| crystal | symmetry | case | functional | remark | result | experiment |
|---|---|---|---|---|---|---|
| Fe4Pt6CoNi | P4/mmm, #123 | superlattice period 2 + 2 | PET-OMat-S (machine-learned potential) | - | volume 14 Å³ per atom | - |
| TlRbLi2TeSe | Pmm2, #25 | superlattice period 3 + 3 | r²SCAN | - | electron effective mass 0.46 electron masses | - |
| Ca2AuN | Cmcm, #63 | - | r²SCAN | - | formation energy -0.9 eV per atom | - |
| TaFeNi2 | P4/mmm, #123 | - | OFR2 | doubtful: it includes the strain energy of another functional's geometry | formation energy -0.2 eV per atom | - |
| MnCoFe2 | P4/mmm, #123 | superlattice period 2 + 2 | GGA-PBEsol | - | density of states within about 0.4 eV of the Fermi level 1.157 states/eV per atom; spin polarisation near the Fermi level 6.07 %; largest spin moment on one atom 2.689 μB | - |
| Co2GaGe | Fm-3m, #225 | - | GGA-PBEsol | - | density of states within about 0.4 eV of the Fermi level 0.543 states/eV per atom; spin polarisation near the Fermi level 8.21 %; largest spin moment on one atom 0.615 μB | - |
| Hf2ZnN | Cmcm, #63 | - | GGA-PBEsol | - | volume 15 Å³ per atom | - |
| Co2CuAl3 | Cmmm, #65 | - | SevenNet-0 (machine-learned potential) | - | elastic Debye temperature 396.4 K | - |
| Cr2TiTe2Se2 | Cm, #8 | superlattice period 1 + 1 | PET-OMat-S (machine-learned potential) | - | elastic Debye temperature 268.4 K | - |
| Hf2Zr2CN2 | P2, #3 | superlattice period 2 + 2 | PET-MAD-S 1.6 (machine-learned potential) | - | formation energy -1.5 eV per atom | - |
| ZrSnSe2S2 | P-4, #81 | superlattice period 2 + 2 | GGA-PBEsol | - | bulk modulus 12 GPa | - |
| CrRh3Zn2 | P4/mmm, #123 | - | GGA-PBEsol | - | volume 13 Å³ per atom | - |
| HfZrCuAgSn4 | Pm | 2 + 2 superlattice | PET-OMat-S (machine-learned potential) | - | bulk modulus 88 GPa | - |
| TaTiSi | P4/mbm, #127 | superlattice period 1 + 1 | r²SCAN | - | density of states within about 0.4 eV of the Fermi level 0.575 states/eV per atom | - |
| Sc4Mn2Fe2Si3Ge | Pm, #6 | superlattice period 4 + 4 | r²SCAN | - | magnetic moment 1.0 μB per atom | - |
| Y3TiO | Pm-3m, #221 | - | LDA | doubtful | largest spin moment on one atom 0.000 μB | - |
| MgNbCo2 | Fm-3m, #225 | - | GGA-PBEsol | - | formation energy -0.1 eV per atom | - |
| Sc4Au2TlCd | P4/mmm, #123 | superlattice period 2 + 2 | r2SCAN+SOC | - | density of states within about 0.4 eV of the Fermi level 0.759 states/eV per atom | - |
| YTi2Co | P21/m, #11 | - | r²SCAN | - | volume 19 Å³ per atom | - |
| Pd2AgGa | P4/mmm, #123 | - | SG4 | doubtful: it includes the strain energy of another functional's geometry | formation energy -0.5 eV per atom | - |
| ZrVCN | Pmma, #51 | - | GGA-PBEsol | - | volume 11 Å³ per atom | - |
| AgLaPdPtAl2 | P2/c, #13 | superlattice period 2 + 2 | GGA-PBEsol | - | formation energy -0.8 eV per atom | - |
| YbPdPtPb | P4/mmm | 1 + 1 superlattice | TASK | - | density of states within about 0.4 eV of the Fermi level 0.332 states/eV per atom | - |
| Sb2SSe2 | - | two-dimensional crystal, bilayer, 180° twist, Se on top of S | HSE03 | - | ionization energy 5.5 eV | - |
| LiCuSiS3 | P1, #1 | superlattice period 1 + 1 | TASK | doubtful | electron effective mass 0.58 electron masses | - |
| ScNi4Zn | F-43m, #216 | - | SevenNet-0 (machine-learned potential) | - | formation energy -0.4 eV per atom | - |
| NaTmSe2 | R-3m | - | MACE-MPA-0 (machine-learned potential) | - | shear modulus (Hill average) 24.78 GPa; Young's modulus (Hill average) 60.99 GPa; elastic constant C11 86.20 GPa; elastic constant C12 21.12 GPa; elastic constant C13 18.67 GPa; elastic constant C33 57.02 GPa | - |
| B2 PdAl | Pm-3m | - | HSE | - | density of states within about 0.4 eV of the Fermi level 0.259 states/eV per atom; shear modulus (Hill average) 58.17 GPa; Young's modulus (Hill average) 156.4 GPa; elastic constant C11 209.9 GPa; elastic constant C12 145.6 GPa; elastic constant C44 86.50 GPa | - |
| Nb6GaPt | Pm-3, #200 | - | MS2 | - | density of states within about 0.4 eV of the Fermi level 1.162 states/eV per atom | - |
| BaPt2Cu2Au | Cccm, #66 | - | HSE | - | density of states within about 0.4 eV of the Fermi level 0.249 states/eV per atom | - |
| Sc2AuTl | P4/mmm | - | r²SCAN | - | volume 21 Å³ per atom | - |
| cubic antiperovskite Ca3SiO | - | - | MS1 | - | volume 21 Å³ per atom | Ca3SiO (Pnma): volume 20.98 Å³/atom (diffraction) |